Experiment gives BiSCl (Pnma) a band gap of 1.9 eV (powder). When demicheleite-(Cl) (BiSCl) is calculated with evGW@r2SCAN, the calculated largest E_g near the Fermi energy is 2.968 eV and the calculated gap between the highest occupied and lowest unoccupied levels is 2.968 eV. When the (111) surface plane of Cs2BiF6 in Fm-3m (slab thickness = 10.7 Å) is calculated with GGA-PBEsol, the calculated bandgap energy is 0.00 eV. When the (010) surface plane of Ag5In2Sn2 in P-1 (slab thickness = 20.3 Å) is calculated with HSE, the calculated bandgap energy is 0.00 eV. We ran HSE12s on the (010) surface of MnFeGe in Pmmn (9.4 Å film) and found that its workfunction is 4.37 eV. When Zn at the Al position (Zn_Al) in CaF2-type PtAl2 (substituted fraction x = 1/16) is calculated with AM05 (remark: doubtful: it includes the strain energy of another functional's geometry), the substitution energy is 0.82 eV. We ran MACE-MPA-0 (machine-learned potential) on BaSr3Ir2O9 in P-3m1 (remark: doubtful: the cell and its end members may not have kept one structure) and found that its Ba4Ir2O9–Sr4Ir2O9 mixing energy (P-3m1 endmembers as reference) is 36.86 meV atom⁻¹. When Ca at the Sn position (Ca_Sn) (site 1 of 2) in FeSn2 in Fmmm (substituted fraction x = 1/24) is calculated with r²SCAN, the substitution energy is -0.69 eV. We ran GGA-PBEsol on HoCsSe2 in R-3m and found that its net spin moment is 1.00 μB per atom.